We ran PBE on the (11-20) facet of ordered Si0.5Ge0.25Sn0.25 [R3m, #160] (6.2 Å film, hydrogen-capped) and found that its E_vac − E_VBM is 4.78 eV.

When As substituting for Te (site 5 of 7) in WMo3SeTe7 [P3m1] (1 in 28) is calculated with PBE (remark: doubtful: the moment doesn't fit the electron count, so bands are partly filled on this k-mesh), the total spin moment m_s of the cell is 0.625 μB and the maximum site-projected spin moment is 0.143 μB.

We ran PET-OMAD-S (machine-learned potential) on C [R-3] and found that its V/N is 5.6 Å³/atom. As measured, C (Fd-3m) has a volume of 5.67 Å³/atom (303 K, diffraction).

We ran WC on MnP-type PdSi [Pnma] and found that its N(E) within ~0.4 eV of E_F is 0.269 states/eV per atom.

When Ti8C5 [R-3m] is calculated with PBEsol, the V/N is 12.1 Å³/atom.

When Au9Cd3PbSn2 [R3, #146] is calculated with MACE-MPA-0 (machine-learned potential), the V/N is 22.4 Å³/atom.

When the (110) facet of L10 CuNi [P4/mmm, #123] (7.0 Å film) is calculated with LDA (remark: doubtful: it includes the strain energy of another functional's geometry), the E_surf is 2.44 J m-2.

When the (10-10) surface of R8 Ge [R-3] (6.5 Å film, hydrogen-capped) is calculated with PET-MAD-S 1.6 (machine-learned potential), the excess energy per unit surface area vs. the bulk and free H2 molecules is 0.408 J m-2.

When the (110) facet of N2OTi2 [Cmc21, #36] (20.8 Å film) is calculated with PBE (remark: doubtful: the cells may differ in a second way, such as a distortion that only some of them made, so their differences needn't come from the stated change), the E_vac − E_VBM is 3.79 eV.

We ran PBE on the (11-20) facet of BeCdHgTe3 [P3m1, #156] (6.7 Å film) and found that its nearest-neighbor distance averaged over all atoms is 2.621 Å, its slab thickness d between the centres of the outermost atoms is 5.119 Å and its smallest interatomic separation is 2.391 Å.

When the (11-20) facet of ordered In0.6Ga0.2Al0.2As [R3m, #160] (6.3 Å film) is calculated with TPSS, the E_vac − E_VBM is 5.02 eV.

When low cristobalite (O2Si) is calculated with LDA, the V/N is 14.1 Å³/atom. In experiments on it, the volume is 14.11 Å³/atom (10 K, diffraction).

When the (11-20) facet of ordered Mg0.25Cd0.25Zn0.5O [P3m1, #156] (6.6 Å film) is calculated with PBE+D3 (remark: doubtful: it includes the strain energy of another functional's geometry), the E_surf is 1.32 J m-2.

We ran PBE on the (010) facet of CoGeNiSi [Pmn21, #31] (15.8 Å film) and found that its work function Φ is 4.48 eV.

When the (10-10) facet of Fe2Ni [P-3m1, #164] (16.8 Å film) is calculated with LDA, the nearest-neighbor distance averaged over all atoms is 2.329 Å, the slab thickness d between the centres of the outermost atoms is 15.54 Å and the smallest interatomic separation is 2.249 Å.

When the point defect Na_Hf (site 2 of 2) in Hf2N4NbTi [Pmn21, #31] (25% Na) is calculated with r²SCAN+rVV10, the N(E) within ~0.4 eV of E_F is 0.243 states/eV per atom.

When Al2GaIn3N6 [Cm, #8] is calculated with PET-OMAD-S (machine-learned potential), the heat of formation is -0.51 eV atom⁻¹.

When AlCo [R-3m, #166] is calculated with PBE, the N(E) within ~0.2 eV of E_F is 0.871 states/eV per atom, the mean Fermi speed is 3.332 10⁵ m/s, the electron spin polarization in an energy window around E_F is -48.52 % and the maximum site-projected spin moment is 0.840 μB.

When the (10-10) facet of OZn (8.5 Å film) is calculated with MACE-MPA-0+D3(BJ) (machine-learned potential), the E_surf is 1.19 J m-2.

We ran rev-vdW-DF2 on the neutral point defect Pt_S in Pt3S2Se4 [C2/m, #12] (27-atom cell, from the pure elements) and found that its formation enthalpy is 0.92 eV.

When the (110) facet of O4SnTi [I41md, #109] (7.1 Å film) is calculated with PBE, the EA is 5.49 eV.

When a neutral Al vacancy (site 2 of 2) in BaPbAl4Te8 [P422] (28-atom cell, from the pure elements) is calculated with PBE, the formation enthalpy is 2.91 eV.

When the (110) facet of InSb (9.4 Å film) is calculated with PBE+D3, the EA is 3.64 eV. Measurements on it find an electron affinity of 4.59 eV (single crystal, (110) face, photoelectric threshold minus gap).

We ran revPBE on the (100) surface of VReSi4 [C2/m] (19.1 Å film) (remark: doubtful: it includes the strain energy of another functional's geometry) and found that its E_surf is 2.25 J m-2.

We ran optB88-vdW on the (001) facet of Ruddlesden-Popper Ba2O4Pb [I4/mmm, #139] (6.6 Å film) (remark: doubtful: it includes the strain energy of another functional's geometry) and found that its E_surf is 0.85 J m-2.

We ran r2SCAN on the neutral point defect Li_i in ordered Al0.75In0.25P [P-43m, #215] (32-atom cell, from the pure elements) (remark: doubtful: it includes the strain energy of another functional's geometry) and found that its formation enthalpy is 0.61 eV.

We ran PBEsol on the (010) facet of CN2VW2 [Amm2, #38] (7.1 Å film) and found that its work function Φ is 4.58 eV.

When the neutral point defect Va_In in ordered CuIn0.5Al0.5O2 [C2/m, #12] (under -0.5% of biaxial strain in the (001) plane (on the ordered crystal's own axes), 32-atom cell) is calculated with HSE06, the theoretical largest energy gap near the Fermi level is 1.154 eV, the theoretical highest occupied to lowest unoccupied eigenvalue gap is 0.000 eV, the total spin moment m_s of the cell is 3 μB and the maximum site-projected spin moment is 0.380 μB.

When HfSe4Ta [P2/m, #10] is calculated with PBE+D3(BJ), the average interlayer distance d is 6.078 Å.

When the (110) facet of β-brass (CuZn) (8.2 Å film) is calculated with PBEsol, the nearest-neighbor distance averaged over all atoms is 2.524 Å, the slab thickness d between the centres of the outermost atoms is 6.502 Å and the smallest interatomic separation is 2.511 Å.

When AgHf2N3 [R-3m, #166] is calculated with PET-OMAD-S (machine-learned potential), the heat of formation is -1.31 eV atom⁻¹.

When CHf5N4 [R-3m, #166] is calculated with PET-OMAD-S (machine-learned potential), the arithmetic mean of the Voigt and Reuss shear moduli is 163.3 GPa, the polycrystalline Young's modulus (Hill) is 404.7 GPa, the elastic modulus C11 is 464.0 GPa, the elastic modulus C12 is 137.7 GPa, the elastic modulus C13 is 173.7 GPa and the elastic modulus C33 is 425.1 GPa.